Relaxed structures from a DFT study of interstitial N in PbSe (Fm-3m)

They can include metastable forms and reference structures, such as a clean host or a free molecule. Learned potentials proposed many of the starting structures, and made any amorphous part.

A periodic cell (NPb27Se27, charge +1, atomic moments summing to 1.4 μB), relaxed in r2SCAN+rVV10 with forces of up to 0.27 eV/Å left:
55
Lattice="9.2109 0 -9.2109 0 9.2109 -9.2109 9.2109 9.2109 0" pbc="T T T"
Pb 15.381 15.379 -18.406
Se 12.269 12.243 -15.394
Pb 12.295 15.323 -15.356
Se 9.207 9.18 -15.345
Se 15.349 15.369 -15.342
Pb 11.973 12.163 -12.362
Se 9.19 6.02 -12.275
Pb 6.243 6.419 -12.269
Pb 9.282 9.118 -12.258
Se 12.321 9.201 -12.313
Se 6.181 9.318 -12.299
N 16.232 11.478 -12.311
Pb 9.275 15.293 -12.264
Se 12.332 15.286 -12.311
Pb 12.343 18.352 -12.289
Se 9.093 12.175 -12.247
Se 14.916 12.66 -12.212
Se 9.188 3.035 -9.188
Pb 9.254 6.113 -9.184
Se 12.296 6.111 -9.242
Se 6.154 6.166 -9.22
Pb 0.059 9.161 -9.165
Se 3.089 9.191 -9.244
Pb 6.185 9.214 -9.162
Se 9.217 9.179 -9.22
Pb 12.317 9.18 -9.212
Se 15.371 9.241 -9.244
Se 12.271 12.248 -9.24
Se 6.126 12.3 -9.171
Pb 9.236 12.251 -9.174
Se 9.213 15.313 -9.211
Pb 12.314 15.319 -9.234
Pb 6.14 3.085 -9.072
Pb 6.124 12.289 -6.265
Pb 9.197 3.035 -6.179
Se 3.067 6.1 -6.163
Pb 3.083 9.162 -6.168
Se 12.28 9.177 -6.164
Pb 15.365 9.206 -6.159
Pb 12.232 12.245 -6.192
Se 6.137 3.09 -6.149
Se 9.207 6.093 -6.136
Pb 6.151 6.167 -6.141
Se 6.139 9.232 -6.136
Pb 9.246 9.156 -6.139
Se 9.189 12.242 -6.109
Pb 9.231 15.321 -6.136
Pb 0.115 2.95 -3.057
Se 3.16 3.027 -3.105
Pb 6.1 3.129 -3.091
Pb 3.109 6.112 -3.085
Se 6.158 6.105 -3.077
Se 9.292 9.075 -3.071
Pb 6.292 9.162 -3.056
Pb 3.062 3.047 -0.028

A periodic cell (NPb27Se27, charge +2, net moment 1 μB), relaxed in HSE06 with forces of up to 0.21 eV/Å left:
55
Lattice="9.2109 0 -9.2109 0 9.2109 -9.2109 9.2109 9.2109 0" pbc="T T T"
N 12.794 11.6 -15.887
Se 9.266 9.294 -15.407
Se 15.238 15.305 -15.372
Pb 9.218 6.162 -15.342
Pb 6.229 9.198 -15.31
Se 11.869 12.709 -14.921
Se 12.279 9.335 -12.399
Se 9.205 6.142 -12.345
Se 6.118 9.217 -12.313
Pb 9.263 9.239 -12.292
Se 9.184 12.3 -12.311
Se 15.311 12.267 -12.299
Pb 9.256 15.357 -12.266
Se 12.253 15.388 -12.317
Pb 6.198 6.138 -12.233
Pb 12.333 6.159 -12.194
Pb 3.12 9.207 -12.203
Pb 6.184 12.291 -12.24
Pb 12.379 12.289 -11.976
Se 9.194 9.207 -9.257
Se 9.177 3.047 -9.217
Pb 6.178 3.054 -9.224
Pb 3.09 6.15 -9.202
Se 6.089 6.108 -9.226
Pb 9.236 6.125 -9.184
Se 3.037 9.174 -9.241
Pb 6.215 9.15 -9.231
Pb 12.296 9.172 -9.231
Se 15.303 9.203 -9.217
Pb 3.15 12.173 -9.164
Se 6.118 12.251 -9.233
Pb 9.187 12.278 -9.223
Pb 6.187 15.342 -9.193
Se 9.181 15.33 -9.248
Pb 9.212 18.394 -9.229
Se 12.244 6.087 -9.142
Se 12.221 12.259 -9.095
Pb 8.907 3.068 -6.205
Se 9.164 6.156 -6.177
Pb 3.17 9.226 -6.181
Se 6.132 9.169 -6.17
Se 12.278 9.326 -6.192
Pb 6.123 12.189 -6.179
Se 9.165 12.303 -6.158
Se 6.013 3.045 -6.14
Pb 3.008 3.159 -6.061
Se 3.008 6.131 -6.139
Pb 6.203 6.156 -6.099
Pb 12.367 6.437 -6.13
Pb 9.189 9.216 -6.135
Pb 0.035 3.091 -3.082
Se 3.039 3.112 -3.067
Se 6.101 6.131 -3.097
Se 9.21 9.245 -3.127
Pb 6.216 9.194 -3.016

A periodic cell (NPb27Se27, charge +1, net moment 2 μB), relaxed in HSE06:
55
Lattice="9.2109 0 -9.2109 0 9.2109 -9.2109 9.2109 9.2109 0" pbc="T T T"
N 12.888 11.672 -15.948
Se 9.188 9.255 -15.401
Se 15.254 15.298 -15.395
Pb 9.235 6.167 -15.313
Pb 6.202 9.186 -15.32
Se 11.879 12.691 -14.945
Se 9.18 6.141 -12.328
Se 6.106 9.2 -12.318
Pb 9.262 9.23 -12.267
Se 12.258 9.288 -12.335
Pb 6.185 12.282 -12.253
Se 9.175 12.29 -12.315
Se 15.286 12.263 -12.317
Pb 9.259 15.355 -12.253
Se 12.236 15.397 -12.303
Pb 6.189 6.137 -12.25
Pb 12.323 6.167 -12.202
Pb 3.111 9.216 -12.222
Pb 12.356 12.271 -11.993
Se 3.033 9.159 -9.252
Se 9.181 9.196 -9.253
Se 6.133 12.252 -9.257
Pb 6.19 3.054 -9.227
Se 9.169 3.05 -9.211
Se 6.095 6.108 -9.25
Pb 9.258 6.13 -9.168
Se 12.248 6.098 -9.176
Pb 3.108 6.153 -9.169
Pb 0.019 9.19 -9.206
Pb 6.222 9.152 -9.223
Pb 12.312 9.185 -9.204
Se 15.304 9.197 -9.237
Pb 3.18 12.196 -9.178
Pb 9.217 12.274 -9.208
Se 9.172 15.333 -9.244
Pb 6.193 15.354 -9.185
Se 12.23 12.258 -9.111
Se 6.02 3.036 -6.164
Pb 8.919 3.052 -6.18
Se 3.004 6.191 -6.152
Se 9.152 6.15 -6.175
Se 6.138 9.143 -6.183
Pb 3.188 9.248 -6.17
Se 12.253 9.339 -6.181
Pb 6.145 12.2 -6.188
Se 9.155 12.292 -6.165
Pb 3.018 3.166 -6.06
Pb 6.187 6.155 -6.101
Pb 12.358 6.448 -6.114
Pb 9.221 9.22 -6.111
Pb 0.031 3.089 -3.059
Se 3.03 3.109 -3.054
Se 6.09 6.13 -3.101
Se 9.183 9.23 -3.116
Pb 6.196 9.197 -3.025

A periodic cell (NPb27Se27, net moment 1 μB), relaxed in HSE06 with forces of up to 0.22 eV/Å left:
55
Lattice="9.2109 0 -9.2109 0 9.2109 -9.2109 9.2109 9.2109 0" pbc="T T T"
N 12.877 12.938 -16.051
Pb 15.183 12.409 -15.506
Se 9.232 9.136 -15.283
Se 15.43 15.404 -15.318
Se 11.928 11.848 -14.937
Pb 15.268 9.238 -12.357
Pb 9.15 9.203 -12.33
Se 12.333 15.321 -12.272
Pb 15.321 15.357 -12.328
Se 9.254 6.126 -12.232
Se 6.167 9.228 -12.234
Se 12.305 9.198 -12.203
Se 9.222 12.271 -12.189
Se 15.353 12.317 -12.23
Pb 12.282 12.273 -12.03
Pb 9.169 6.134 -9.261
Pb 6.106 9.232 -9.275
Pb 12.229 9.226 -9.25
Pb 18.384 9.235 -9.25
Pb 15.345 12.304 -9.253
Pb 12.251 15.366 -9.288
Pb 12.328 3.188 -9.154
Se 6.204 6.18 -9.171
Se 12.362 6.237 -9.226
Se 15.422 9.251 -9.172
Se 6.252 12.333 -9.224
Pb 9.19 12.28 -9.231
Se 9.284 15.378 -9.164
Se 9.298 3.105 -9.109
Se 9.265 9.225 -9.137
Se 3.14 9.26 -9.109
Se 12.367 12.322 -9.072
Pb 12.31 6.013 -6.301
Pb 8.993 3.03 -6.164
Pb 6.12 6.142 -6.183
Pb 3.022 8.94 -6.235
Pb 9.112 9.189 -6.18
Pb 15.274 9.223 -6.193
Pb 9.151 15.305 -6.182
Se 6.033 3.063 -6.105
Se 3.137 6.023 -6.113
Se 9.302 6.069 -6.106
Se 12.295 9.137 -6.064
Se 6.117 9.201 -6.11
Se 9.194 12.246 -6.058
Pb 12.19 12.173 -6.079
Se 3.07 3.073 -3.053
Pb 6.084 3.066 -3.119
Pb 3.016 6.107 -3.107
Pb 9.173 6.101 -3.125
Pb 12.217 9.182 -3.116
Pb 9.165 12.254 -3.106
Se 6.184 6.166 -3.046
Se 9.251 9.197 -3.01
Pb 6.15 6.196 -0.096

A periodic cell (NPb27Se27, charge -1), relaxed in HSE06:
55
Lattice="9.2109 0 -9.2109 0 9.2109 -9.2109 9.2109 9.2109 0" pbc="T T T"
Pb 12.371 12.377 -18.357
N 12.942 12.883 -16.144
Pb 15.159 12.384 -15.567
Pb 12.315 15.084 -15.51
Se 9.225 9.138 -15.257
Se 15.411 15.409 -15.322
Se 11.905 11.9 -14.952
Pb 15.255 9.241 -12.373
Pb 9.157 9.202 -12.326
Pb 15.295 15.351 -12.34
Se 9.238 6.141 -12.206
Se 6.171 9.225 -12.245
Se 12.3 9.189 -12.181
Se 9.21 12.274 -12.174
Se 15.35 12.315 -12.245
Se 12.331 15.36 -12.181
Pb 12.266 12.306 -12.064
Pb 6.103 9.222 -9.278
Se 6.29 12.332 -9.273
Pb 15.351 12.301 -9.269
Pb 9.198 0.029 -9.226
Pb 9.181 6.132 -9.237
Se 6.221 6.184 -9.188
Se 12.377 6.267 -9.21
Pb 12.233 9.229 -9.216
Se 15.442 9.243 -9.188
Pb 9.216 12.282 -9.221
Pb 12.258 15.369 -9.241
Se 9.32 3.106 -9.081
Se 9.271 9.223 -9.125
Se 3.156 9.257 -9.114
Se 12.385 12.332 -9.088
Se 9.287 15.39 -9.148
Pb 9.004 3.06 -6.155
Pb 6.1 6.14 -6.209
Pb 3.018 8.991 -6.202
Pb 9.135 9.179 -6.167
Pb 15.244 9.209 -6.205
Pb 9.167 15.3 -6.178
Se 6.039 3.059 -6.117
Se 3.1 6.028 -6.072
Se 9.203 6.108 -6.085
Se 12.311 9.111 -6.064
Se 6.142 9.183 -6.117
Pb 12.194 12.172 -6.085
Se 9.194 12.242 -6.042
Pb 6.052 3.07 -3.151
Se 3.062 3.062 -3.079
Pb 3.006 6.099 -3.123
Pb 9.167 6.109 -3.131
Se 6.18 6.176 -3.052
Pb 12.206 9.193 -3.14
Pb 9.157 12.262 -3.114
Se 9.236 9.2 -2.984
Pb 6.145 6.199 -0.102

A periodic cell (NPb27Se27, charge -3), relaxed in HSE06:
55
Lattice="9.2109 0 -9.2109 0 9.2109 -9.2109 9.2109 9.2109 0" pbc="T T T"
Se 12.068 12.082 -15.568
Se 15.566 15.573 -15.57
Se 9.23 9.203 -15.363
Pb 15.133 12.551 -15.128
Pb 12.519 15.102 -15.117
N 13.82 13.807 -13.807
Pb 12.499 12.55 -12.493
Pb 15.13 15.097 -12.5
Se 9.227 6.131 -12.282
Se 6.118 9.22 -12.306
Pb 9.21 9.205 -12.305
Se 12.274 9.217 -12.279
Se 9.16 12.256 -12.287
Pb 12.249 6.181 -12.248
Pb 6.173 12.245 -12.249
Se 15.571 12.077 -12.066
Se 12.059 15.578 -12.071
Se 6.138 12.255 -9.263
Se 9.214 3.035 -9.213
Se 6.145 6.13 -9.198
Pb 9.216 6.115 -9.21
Se 12.27 6.135 -9.236
Se 3.062 9.207 -9.196
Pb 6.119 9.205 -9.212
Se 9.21 9.193 -9.215
Pb 12.303 9.205 -9.21
Se 15.356 9.199 -9.235
Pb 9.211 12.292 -9.21
Se 12.281 12.259 -9.161
Se 9.203 15.343 -9.216
Pb 9.211 18.408 -9.212
Pb 6.141 3.071 -9.142
Pb 3.078 6.135 -9.13
Se 9.189 6.134 -6.154
Pb 6.172 6.182 -6.172
Pb 12.255 12.251 -6.168
Pb 6.133 0.078 -6.137
Se 6.141 3.088 -6.136
Pb 9.152 3.074 -6.137
Pb 0.079 6.133 -6.134
Se 3.08 6.143 -6.124
Pb 3.09 9.158 -6.125
Se 6.145 9.216 -6.148
Pb 9.212 9.207 -6.121
Se 12.302 9.228 -6.123
Se 9.262 12.26 -6.144
Pb 3.08 0.083 -3.077
Pb 0.07 3.074 -3.071
Se 3.075 3.092 -3.071
Se 6.116 6.133 -3.091
Pb 9.132 6.13 -3.075
Pb 6.121 9.148 -3.088
Se 9.188 9.201 -3.069
Pb 3.077 3.073 -0.06
Pb 6.134 6.13 -0.074

A periodic cell (NPb27Se27, charge +3), relaxed in HSE06:
55
Lattice="9.2109 0 -9.2109 0 9.2109 -9.2109 9.2109 9.2109 0" pbc="T T T"
N 12.718 11.62 -15.824
Se 9.262 9.327 -15.426
Se 15.237 15.295 -15.375
Pb 9.245 6.169 -15.326
Pb 6.226 9.164 -15.31
Se 11.739 12.651 -14.828
Se 9.234 6.105 -12.372
Se 12.274 9.385 -12.418
Se 9.243 12.299 -12.402
Se 6.115 9.226 -12.321
Pb 9.266 9.237 -12.286
Se 15.329 12.274 -12.28
Se 12.278 15.4 -12.324
Pb 6.235 6.17 -12.222
Pb 12.351 6.169 -12.171
Pb 3.13 9.202 -12.199
Pb 6.207 12.292 -12.225
Pb 9.281 15.376 -12.25
Pb 12.426 12.265 -11.981
Se 9.156 3.051 -9.251
Se 9.184 9.22 -9.274
Se 9.17 15.322 -9.265
Pb 6.175 3.059 -9.212
Se 6.073 6.103 -9.236
Se 12.231 6.078 -9.155
Pb 3.105 6.16 -9.184
Pb 9.25 6.155 -9.185
Pb 12.296 9.141 -9.22
Se 3.026 9.181 -9.25
Pb 6.218 9.155 -9.213
Se 15.278 9.212 -9.218
Se 6.074 12.248 -9.207
Pb 9.174 12.275 -9.229
Pb 6.185 15.346 -9.17
Pb 9.204 18.377 -9.237
Pb 3.132 12.172 -9.094
Se 12.197 12.252 -9.147
Pb 8.883 3.053 -6.238
Se 3.025 6.13 -6.164
Se 9.182 6.13 -6.202
Pb 3.172 9.238 -6.173
Se 6.135 9.176 -6.175
Se 12.286 9.315 -6.216
Pb 6.098 12.197 -6.158
Se 9.183 12.303 -6.186
Se 6.017 3.039 -6.119
Pb 3.005 3.16 -6.058
Pb 6.216 6.169 -6.096
Pb 12.355 6.426 -6.084
Pb 9.198 9.208 -6.137
Pb 0.057 3.085 -3.076
Se 3.054 3.133 -3.108
Se 6.115 6.125 -3.109
Se 9.209 9.253 -3.148
Pb 6.228 9.179 -3.001

A periodic cell (NPb27Se27, charge -2, net moment 1 μB), relaxed in HSE06 with forces of up to 0.14 eV/Å left:
55
Lattice="9.2109 0 -9.2109 0 9.2109 -9.2109 9.2109 9.2109 0" pbc="T T T"
Se 15.552 15.582 -15.569
Se 12.131 12.098 -15.5
Se 9.236 9.207 -15.354
Pb 15.19 12.495 -15.183
Pb 12.528 15.189 -15.105
N 13.841 13.729 -13.793
Pb 15.137 15.201 -12.498
Pb 12.449 12.495 -12.445
Se 9.166 6.138 -12.294
Se 6.105 9.167 -12.319
Pb 9.204 9.214 -12.287
Se 12.26 9.217 -12.268
Pb 6.165 12.233 -12.255
Se 9.143 12.264 -12.289
Pb 12.234 6.174 -12.222
Se 15.498 12.092 -12.14
Se 12.064 15.583 -12.082
Se 6.129 6.139 -9.257
Se 6.134 12.264 -9.28
Se 9.207 3.048 -9.216
Pb 6.139 3.077 -9.164
Pb 9.218 6.135 -9.205
Se 12.278 6.144 -9.166
Se 3.069 9.209 -9.186
Pb 6.136 9.214 -9.217
Se 9.209 9.194 -9.215
Pb 12.289 9.211 -9.204
Se 15.345 9.207 -9.241
Pb 9.213 12.279 -9.21
Se 9.205 15.337 -9.218
Pb 9.21 18.408 -9.212
Pb 3.081 6.132 -9.14
Se 12.28 12.267 -9.146
Pb 6.151 0.081 -6.152
Se 6.159 3.117 -6.169
Pb 6.2 6.175 -6.189
Se 6.154 9.217 -6.163
Pb 12.257 12.23 -6.167
Pb 9.173 3.074 -6.139
Pb 0.07 6.131 -6.133
Se 3.114 6.107 -6.098
Se 9.257 6.14 -6.143
Pb 3.097 9.156 -6.114
Pb 9.218 9.21 -6.134
Se 12.313 9.155 -6.11
Se 9.275 12.267 -6.142
Pb 3.063 0.083 -3.057
Pb 0.05 3.077 -3.071
Se 6.084 6.106 -3.127
Pb 9.14 6.133 -3.073
Pb 6.113 9.146 -3.097
Se 9.182 9.206 -3.077
Se 3.045 3.119 -3.05
Pb 6.138 6.135 -0.071
Pb 3.075 3.075 -0.038

A periodic cell (NPb27Se27, charge +1), relaxed in HSE06 with forces of up to 0.12 eV/Å left:
55
Lattice="9.2109 0 -9.2109 0 9.2109 -9.2109 9.2109 9.2109 0" pbc="T T T"
N 12.81 11.562 -15.943
Se 9.286 9.281 -15.403
Se 15.25 15.351 -15.38
Pb 9.217 6.158 -15.334
Pb 6.23 9.215 -15.314
Se 11.909 12.733 -14.928
Se 12.271 9.334 -12.42
Se 9.186 6.161 -12.324
Se 6.115 9.207 -12.319
Pb 9.26 9.244 -12.286
Pb 6.16 12.283 -12.265
Se 9.155 12.305 -12.277
Se 15.299 12.26 -12.29
Pb 9.244 15.357 -12.265
Se 12.23 15.405 -12.304
Pb 6.188 6.107 -12.248
Pb 12.325 6.154 -12.196
Pb 3.12 9.225 -12.23
Pb 12.358 12.311 -12.011
Se 3.054 9.142 -9.269
Se 9.216 9.197 -9.257
Se 6.158 12.238 -9.25
Se 9.213 3.043 -9.199
Pb 3.096 6.107 -9.188
Se 6.106 6.105 -9.238
Pb 9.249 6.105 -9.173
Pb 6.232 9.144 -9.241
Pb 12.311 9.184 -9.224
Se 15.317 9.183 -9.22
Pb 9.199 12.276 -9.202
Pb 15.375 12.25 -9.216
Pb 6.185 15.326 -9.189
Se 9.187 15.337 -9.241
Se 12.255 6.11 -9.146
Pb 3.133 12.122 -9.098
Se 12.273 12.266 -9.072
Pb 8.977 3.111 -6.164
Se 9.141 6.178 -6.165
Se 6.159 9.154 -6.179
Pb 3.166 9.285 -6.206
Se 12.29 9.317 -6.204
Pb 5.994 12.134 -6.23
Se 5.995 3.071 -6.147
Pb 2.997 3.162 -6.061
Pb 6.179 6.124 -6.098
Se 2.992 6.165 -6.132
Pb 12.389 6.419 -6.135
Pb 9.202 9.249 -6.133
Se 9.165 12.298 -6.132
Pb 0.018 3.099 -3.082
Se 3.01 3.107 -3.062
Se 6.085 6.136 -3.089
Se 9.2 9.244 -3.119
Pb 6.207 9.212 -3.015
Pb 9.211 9.199 -0.013

A periodic cell (NPb27Se27, charge +2, net moment 1 μB), relaxed in DD-RSH-CAM with forces of up to 0.17 eV/Å left:
55
Lattice="9.2109 0 -9.2109 0 9.2109 -9.2109 9.2109 9.2109 0" pbc="T T T"
N 12.819 11.591 -15.915
Se 9.261 9.296 -15.401
Se 15.248 15.298 -15.37
Pb 9.212 6.171 -15.345
Pb 6.212 9.196 -15.314
Se 11.881 12.69 -14.94
Se 12.283 9.33 -12.379
Se 9.21 6.141 -12.34
Se 6.122 9.221 -12.309
Pb 9.259 9.232 -12.29
Se 9.195 12.3 -12.317
Se 15.314 12.268 -12.301
Pb 9.253 15.366 -12.271
Se 12.26 15.382 -12.313
Pb 6.194 6.143 -12.239
Pb 12.33 6.172 -12.201
Pb 3.118 9.208 -12.211
Pb 6.178 12.29 -12.247
Pb 12.369 12.296 -11.989
Se 9.197 9.21 -9.251
Se 9.18 3.047 -9.213
Pb 6.164 3.053 -9.216
Se 6.095 6.103 -9.225
Pb 9.232 6.131 -9.191
Pb 3.085 6.151 -9.196
Se 3.038 9.174 -9.24
Pb 6.202 9.153 -9.222
Pb 12.293 9.176 -9.221
Se 15.307 9.205 -9.214
Pb 3.145 12.18 -9.164
Se 6.122 12.253 -9.236
Pb 9.189 12.275 -9.226
Pb 6.182 15.34 -9.194
Se 9.185 15.324 -9.242
Pb 9.217 18.39 -9.233
Se 12.249 6.083 -9.146
Se 12.221 12.264 -9.085
Pb 8.92 3.074 -6.2
Se 9.173 6.152 -6.175
Pb 3.17 9.228 -6.184
Se 6.136 9.17 -6.161
Se 12.27 9.34 -6.176
Pb 6.117 12.195 -6.18
Se 9.158 12.304 -6.16
Se 6.007 3.048 -6.139
Pb 3.011 3.152 -6.066
Se 3.011 6.13 -6.135
Pb 6.189 6.156 -6.101
Pb 12.355 6.419 -6.132
Pb 9.193 9.213 -6.138
Pb 0.029 3.091 -3.08
Se 3.046 3.11 -3.06
Se 6.106 6.125 -3.093
Se 9.216 9.249 -3.125
Pb 6.213 9.19 -3.025

A periodic cell (NPb27Se27, charge +1, net moment 2 μB), relaxed in DD-RSH-CAM with forces of up to 0.20 eV/Å left:
55
Lattice="9.2109 0 -9.2109 0 9.2109 -9.2109 9.2109 9.2109 0" pbc="T T T"
N 12.908 11.662 -15.97
Se 9.19 9.252 -15.398
Se 15.261 15.294 -15.391
Pb 9.226 6.17 -15.318
Pb 6.191 9.189 -15.322
Se 11.903 12.678 -14.968
Pb 9.234 3.089 -12.267
Pb 6.187 6.138 -12.252
Se 9.184 6.141 -12.325
Se 6.109 9.201 -12.314
Pb 9.257 9.227 -12.268
Se 12.263 9.281 -12.327
Pb 6.182 12.282 -12.258
Se 9.182 12.29 -12.316
Se 15.292 12.263 -12.317
Pb 9.253 15.358 -12.255
Se 12.24 15.394 -12.301
Pb 12.319 6.173 -12.205
Pb 3.108 9.219 -12.225
Pb 12.349 12.277 -12.008
Se 6.134 12.253 -9.258
Pb 6.178 3.054 -9.218
Se 9.171 3.05 -9.21
Se 6.1 6.107 -9.247
Pb 9.253 6.131 -9.174
Se 12.253 6.096 -9.173
Pb 3.103 6.151 -9.171
Se 3.033 9.158 -9.248
Pb 6.211 9.155 -9.217
Se 9.183 9.197 -9.248
Pb 12.307 9.19 -9.198
Se 15.305 9.199 -9.233
Pb 3.17 12.203 -9.19
Pb 9.217 12.273 -9.212
Se 9.176 15.331 -9.24
Pb 6.19 15.35 -9.189
Pb 9.231 18.4 -9.212
Se 12.23 12.262 -9.101
Se 6.014 3.038 -6.162
Pb 8.939 3.055 -6.177
Se 9.16 6.149 -6.172
Se 6.136 9.141 -6.176
Pb 3.177 9.247 -6.166
Se 12.251 9.353 -6.171
Pb 6.156 12.204 -6.184
Se 9.142 12.292 -6.166
Pb 3.023 3.163 -6.064
Se 3.007 6.207 -6.146
Pb 6.18 6.151 -6.104
Pb 12.35 6.432 -6.115
Pb 9.219 9.218 -6.115
Se 6.093 6.129 -3.098
Se 9.188 9.23 -3.115
Se 3.036 3.108 -3.04
Pb 6.195 9.196 -3.032

A periodic cell (NPb27Se27, net moment 1 μB), relaxed in DD-RSH-CAM with forces of up to 0.24 eV/Å left:
55
Lattice="9.2109 0 -9.2109 0 9.2109 -9.2109 9.2109 9.2109 0" pbc="T T T"
N 12.885 12.944 -16.061
Pb 15.18 12.401 -15.499
Pb 12.305 15.22 -15.499
Se 9.229 9.136 -15.284
Se 15.426 15.403 -15.319
Se 11.936 11.858 -14.948
Pb 15.27 9.238 -12.356
Pb 9.152 9.203 -12.327
Se 12.332 15.322 -12.271
Pb 15.322 15.358 -12.326
Se 9.252 6.125 -12.234
Se 6.166 9.229 -12.236
Se 12.302 9.197 -12.205
Se 9.219 12.27 -12.19
Se 15.354 12.317 -12.235
Pb 12.282 12.275 -12.045
Pb 9.171 6.136 -9.259
Pb 6.107 9.233 -9.273
Pb 15.347 12.304 -9.251
Pb 12.254 15.369 -9.285
Pb 12.327 3.182 -9.154
Se 6.202 6.179 -9.173
Se 12.36 6.235 -9.224
Pb 12.231 9.228 -9.247
Pb 18.387 9.235 -9.248
Se 15.421 9.252 -9.175
Se 6.25 12.333 -9.225
Pb 9.194 12.281 -9.228
Se 9.282 15.378 -9.167
Se 9.3 3.104 -9.114
Se 9.263 9.226 -9.139
Se 3.138 9.263 -9.116
Se 12.365 12.322 -9.071
Pb 9.005 3.03 -6.162
Pb 6.122 6.143 -6.182
Pb 3.023 8.951 -6.231
Pb 9.113 9.184 -6.178
Pb 15.275 9.222 -6.192
Pb 9.156 15.305 -6.181
Se 6.032 3.063 -6.105
Se 3.137 6.015 -6.116
Se 9.298 6.072 -6.109
Se 12.293 9.125 -6.067
Se 6.117 9.204 -6.112
Se 9.181 12.245 -6.058
Pb 12.189 12.171 -6.078
Pb 6.086 3.067 -3.118
Pb 3.018 6.109 -3.109
Pb 9.176 6.102 -3.124
Pb 12.219 9.179 -3.112
Pb 9.164 12.254 -3.1
Se 3.067 3.072 -3.039
Se 6.182 6.166 -3.048
Se 9.248 9.196 -3.011
Pb 6.152 6.197 -0.093

A periodic cell (NPb27Se27, charge -1), relaxed in DD-RSH-CAM:
55
Lattice="9.2109 0 -9.2109 0 9.2109 -9.2109 9.2109 9.2109 0" pbc="T T T"
Pb 12.373 12.375 -18.359
N 12.949 12.889 -16.149
Pb 15.16 12.379 -15.559
Pb 12.309 15.083 -15.499
Se 9.222 9.139 -15.259
Se 15.408 15.409 -15.326
Se 11.914 11.909 -14.964
Pb 15.259 9.241 -12.37
Pb 9.158 9.202 -12.32
Se 15.348 12.316 -12.251
Pb 15.298 15.353 -12.34
Se 9.234 6.142 -12.21
Se 6.167 9.224 -12.25
Se 12.296 9.187 -12.186
Se 9.206 12.273 -12.178
Se 12.328 15.362 -12.184
Pb 12.268 12.305 -12.07
Pb 6.107 9.223 -9.276
Se 6.289 12.331 -9.275
Pb 15.355 12.302 -9.266
Pb 9.202 0.029 -9.222
Pb 9.186 6.135 -9.235
Se 6.219 6.185 -9.193
Se 12.374 6.266 -9.21
Pb 12.237 9.231 -9.213
Se 15.439 9.242 -9.194
Pb 9.221 12.283 -9.216
Se 9.285 15.391 -9.152
Pb 12.262 15.371 -9.238
Se 9.321 3.106 -9.085
Se 9.269 9.221 -9.128
Se 3.153 9.257 -9.119
Se 12.383 12.331 -9.087
Pb 9.006 3.059 -6.151
Pb 6.101 6.139 -6.207
Pb 3.02 8.994 -6.198
Pb 9.137 9.177 -6.163
Pb 15.248 9.207 -6.203
Pb 9.167 15.298 -6.175
Se 6.037 3.058 -6.12
Se 3.098 6.027 -6.075
Se 9.201 6.113 -6.088
Se 12.308 9.094 -6.067
Se 6.14 9.184 -6.122
Pb 12.193 12.169 -6.085
Se 9.183 12.243 -6.044
Se 3.057 3.062 -3.068
Pb 6.055 3.071 -3.148
Pb 3.009 6.101 -3.118
Pb 9.17 6.111 -3.126
Se 6.177 6.177 -3.057
Pb 12.209 9.192 -3.133
Pb 9.156 12.263 -3.106
Se 9.232 9.198 -2.986
Pb 6.147 6.198 -0.097

A periodic cell (NPb27Se27, charge -3), relaxed in DD-RSH-CAM:
55
Lattice="9.2109 0 -9.2109 0 9.2109 -9.2109 9.2109 9.2109 0" pbc="T T T"
Se 12.069 12.084 -15.567
Se 15.565 15.574 -15.569
Se 9.231 9.204 -15.363
Pb 15.134 12.55 -15.129
Pb 12.521 15.102 -15.116
N 13.819 13.805 -13.808
Pb 12.498 12.549 -12.492
Pb 15.129 15.097 -12.501
Se 9.218 6.131 -12.281
Se 6.117 9.212 -12.306
Pb 9.209 9.205 -12.304
Se 12.273 9.227 -12.278
Se 9.168 12.254 -12.287
Pb 12.249 6.182 -12.248
Pb 6.173 12.245 -12.249
Se 15.57 12.078 -12.067
Se 12.061 15.579 -12.072
Se 6.137 12.253 -9.255
Se 9.214 3.034 -9.213
Se 6.146 6.131 -9.206
Pb 9.216 6.115 -9.21
Se 12.269 6.136 -9.227
Se 3.063 9.207 -9.195
Pb 6.12 9.204 -9.213
Se 9.21 9.193 -9.215
Pb 12.302 9.205 -9.209
Se 15.356 9.199 -9.236
Pb 9.211 12.291 -9.21
Se 12.282 12.258 -9.168
Se 9.203 15.343 -9.216
Pb 9.211 18.407 -9.212
Pb 6.142 3.07 -9.142
Pb 3.078 6.134 -9.129
Se 9.198 6.134 -6.155
Pb 6.172 6.183 -6.172
Pb 12.255 12.251 -6.168
Pb 6.134 0.078 -6.138
Se 6.141 3.088 -6.136
Pb 9.152 3.074 -6.138
Pb 0.079 6.133 -6.134
Se 3.08 6.143 -6.124
Pb 3.09 9.159 -6.125
Se 6.146 9.226 -6.149
Pb 9.213 9.207 -6.122
Se 12.302 9.221 -6.122
Se 9.255 12.259 -6.143
Pb 3.079 0.084 -3.076
Pb 0.071 3.073 -3.071
Se 3.075 3.092 -3.071
Se 6.117 6.133 -3.091
Pb 9.131 6.129 -3.075
Pb 6.121 9.148 -3.089
Se 9.187 9.202 -3.069
Pb 3.077 3.073 -0.06
Pb 6.134 6.13 -0.075
